According to PET-OMAD-S (machine-learned potential), CdTiP2 (R3m) has a compression modulus of 42 GPa.
At the LDA level, HfSnO$_{4}$ (Cmmm) (ε_[010] = -1%, uniaxial) (remark: without LO-TO splitting) shows an ω$_{max}$(Γ) of 792 cm^-1.
At the PBE level, ErCoAuB2 (I-4m2) shows a magnetic moment of 0.5 μ_B/atom.
At the r2SCAN level, Al$_{2}$PSb (P3m1) shows an atomic volume of 25 Å^3/atom.
According to PBEsol, a two-dimensional crystal of rhenium ditelluride has an E$_{vac}$ − E$_{F}$ of 3.8 eV.
At the LDA level, D022 TaGa$_{3}$ (-1% isotropic strain within the (001) plane) shows an atomic volume of 15 Å^3/atom. Measurements on unstrained TaGa3 (I4/mmm) find a volume of 16.05 Å³/atom (diffraction).
At the PBE level, Ga$_{5}$AlP$_{6}$ (P3m1) (+1% isotropic strain within the (0001) plane) shows a calculated band gap of 1.2 eV.
According to PBE, CaC2-type barium peroxide (-1% isotropic strain within the (110) plane) (remark: without LO-TO splitting) has an ω$_{max}$(Γ) of 888 cm^-1. Experiment gives unstrained BaO2 (I4/mmm) a highest zone-centre phonon of 843 cm⁻¹ (powder, Raman).
At the LCBOP (force field) level, lonsdaleite (carbon) ((0001) plane strained biaxially by +2%, remaining dimensions unchanged) shows a minimum optical phonon frequency ω$_{min}$ at the Γ point (imaginary modes negative) of 678.6 cm^-1.
At the PET-OMat-S (machine-learned potential) level, Ru$_{2}$SnSi (P-6m2) shows an atomic volume of 18 Å^3/atom.
At the HSE06@PBE level, a sheet of SnGeBi4Te8 (+3% uniaxial strain in its plane, at right angles to a shortest lattice vector) shows an ionization energy of 5.2 eV.
According to PBE, Y$_{2}$Co$_{8}$GaAl (Cmmm) has a magnetic moment of 0.7 μ_B/atom.
At the PBE level, Hf$_{2}$ZrTaO$_{8}$ (Pmm2) (+1% isotropic strain within the (001) plane) shows a lattice parameter along the a axis of 3.629 angstrom, a b of 3.632 angstrom, a unit-cell edge length c of 10.33 angstrom, a mass per unit volume of 9.231 g/cm3, an avg. NN distance r$_{NN}$ of 2.075 angstrom and a shortest center-to-vertex distance in the Ta coordination polyhedron of 2.054 angstrom.
At the PET-OMat-S (machine-learned potential) level, Fe$_{6}$SnGeC$_{2}$ (P4/mmm) shows a compression modulus of 201 GPa.
At the PBE level, Ba$_{2}$ZrTiO$_{6}$ (P4mm) shows a minimum optical phonon frequency ω$_{min}$ at the Γ point (imaginary modes negative) of 82.29 cm^-1, a mean clamped-ion dielectric constant of 5.250, a long-wavelength index of refraction (isotropic average) of 2.291 and a signed birefringence (n$_{ε}$ − n$_{ω}$) of -0.100.
At the r2SCAN level, Hf$_{3}$Ru$_{2}$ (P6$_{3}$/m) (remark: doubtful) shows an average DOS within approximately ±0.2 eV of the Fermi level of 0.672 states/eV per atom.